Benchmark for Sr2SnSe3F2 (Pnma)

Volume. Calculations give 22.99 Å³/atom with r2SCAN meta-GGA. In the lab it is 22.67 Å³/atom (diffraction).